Computed values

| compound | symmetry | case | lab value | functional | computed bandgap [eV] |
|---|---|---|---|---|---|
| Mg4NbSO4 | I4/m | - | - | DFT-PBEsol | 0.00 |
| In4Ga3Sb7 | R3m | - | - | DFT-r2SCAN | 0.00 |
| rhombohedral ordered RhBiSe₀.₂₅S₀.₇₅ | R3, no. 146 | - | - | DFT-r2SCAN | 0.52 |
| zinc-blende CdS | F-43m | -1.5% uniaxial strain along [111] | unstrained CdS (sphalerite, F-43m): band gap = 2.42 eV (298 K) | GW (G0W0 from HSE06) | 2.46 |
| tetragonal ZrAsP | P4/nmm, no. 129 | - | - | OFR2 | 0.00 |
| zinc-blende mercury telluride | - | (001) plane strained biaxially by -2.4% | unstrained HgTe (F-43m): band gap = 0 eV (a semimetal, at an unstated temperature) | SOGGA | 0.00 |
| orthorhombic Mg₃HfTi₂Ir₃Al₃ | Imm2, no. 44 | - | - | GW (G0W0 from PBE) | 1.46 |
| monoclinic Ga₂SbS | C2/m, no. 12 | - | - | HISS | 0.00 |
| Mg3BeN2O | P4/mmm | - | - | B3LYP | 2.94 |
| hexagonal barium aluminate | P6₃22, no. 182 | - | BaAl2O4 (P63): optical gap = 6.5 eV (roughly, at 10 K, by ultraviolet excitation spectroscopy, on a powder) | optB88-vdW | 3.96 |
| cubic In₄Ni₄BiSb₃ | P-43m, no. 215 | - | - | LAK | 0.00 |
| orthorhombic ordered Sn₀.₃₇₅Ge₀.₆₂₅ | Amm2, no. 38 | - | - | mBEEF | 0.00 |
| BrCl | Cmcm | -0.5% biaxial strain in the (100) plane | - | PBE0 | 3.97 |
| chalcostibite copper antimony disulfide | Pnma, no. 62 | uniaxially strained by +1.2% along [100] | unstrained CuSbS2 (Pnma): band gap = 1.4 eV (powder, diffuse reflectance) | TPSSh | 1.48 |
| monoclinic ScSb₂Se₂S₂Br | C2/m, no. 12 | uniaxially strained by +2% along [010] | - | r²SCAN+D3(BJ) | 1.44 |
| tetragonal ordered Si₀.₇₅Ge₀.₂₅O₂ | P-4, no. 81 | - | - | HISS | 8.29 |
| monoclinic CdZn₂S₃ | Cc, no. 9 | P = 2 GPa | - | DFT-PBEsol | 1.70 |
| monoclinic LaYO₄ | Cm, no. 8 | - | - | LC-ωPBE+SOC | 11.04 |
| cubic CsVN₂ | Fd-3m, no. 227 | - | - | HLE16 | 0.41 |
| Cs2KRbPt2C4 | Cm | -2% biaxial strain in the (010) plane | - | vdW-DF3-opt1 | 1.05 |
| delafossite copper gallium oxide | - | uniaxially strained by -0.8% along [0001] | unstrained CuGaO2 (R-3m): band gap = 2.55 eV (powder, optical absorption) | DFT-HSE06 | 2.49 |
| tetragonal Ag₂ZnCl₄ | I-42m, no. 121 | - | - | GFN1-xTB (tight binding) | 3.34 |
| trigonal ordered W₀.₅Mo₀.₅S₁.₅Se₀.₅ | P3m1, no. 156 | uniaxially strained by +2.4% along [0001] | - | rev-vdW-DF2 | 0.83 |
| triclinic ordered Zn₀.₅Cd₀.₅Se₀.₂₅S₀.₇₅ | P1, no. 1 | - | - | OFR2 | 1.28 |
| monoclinic TiPt₂S₃Se₃ | Cm, no. 8 | (001) plane strained biaxially by -1.5% | - | GAM | 0.40 |
| orthorhombic Ga₂SSe₂ | Imm2, no. 44 | - | - | DFT-HSE06 | 2.43 |
| Ba3WO6 | C2/m | - | - | DFT-HSE06 | 4.04 |
| rhombohedral NbCo₃Si₄ | R3, no. 146 | - | - | DFT (LDA) | 0.00 |
| cubic Tl₂NaRhF₆ | Fm-3m, no. 225 | - | - | HSE06@PBE | 3.97 |
| rhombohedral Lu₂PdZnO₆ | R-3, no. 148 | - | - | DFT-HSE06 | 3.35 |
| tetragonal MgZrZn | P4/nmm, no. 129 | - | - | HISS+SOC | 0.00 |
| tetragonal KHI₂ | I4/mcm, no. 140 | - | - | DFT-HSE06 | 4.75 |